DFT results

Calculations on BaThO3 (I4/mmm) with HSE06 yield a calculated band gap of 5.09 eV.

Calculations on orthorhombic MnZnO2 (Pmn21, No. 31) with r²SCAN+U yield a gain of a spin spiral over the lowest collinear order of 2.3 meV per magnetic atom, a twist of the spin spiral of 442 ° per nm, a period of the spin spiral of 8 Å and an angle from collinear of the spiral's nearest spins that turn of 72 °.

Calculations on MgTi2SnO6 (P-3) with r²SCAN+rVV10 yield a volume of 12.7 Å³ per atom.

Calculations on trigonal Ti5Cl4 (P3m1, No. 156) with r²SCAN+D4 yield a volume of 18.8 Å³ per atom.

Calculations on monoclinic Fe2AgKTe4 (P2, No. 3) with r2SCAN yield an energy of formation of -0.33 eV per atom.

With PBE, we obtain for orthorhombic LaBC3 (Pbam, No. 55) a density of 5.40 g/cm³, an energy above competing phases of 5 meV/atom, a cohesive energy of 7.08 eV/atom and a states at Fermi level of 0.25 per eV per atom.

Measurements on SnHg2Se4 (I-4) find a volume of 27.55 Å³/atom (diffraction). With HSEsol, we obtain for tetragonal SnHg2Se4 (I-4, No. 82) a volume of 27.7 Å³ per atom.

With r2SCAN, we obtain for trigonal Mn3Si2Te6 (P-31c, No. 163) a calculated least direct gap of 1.09 eV.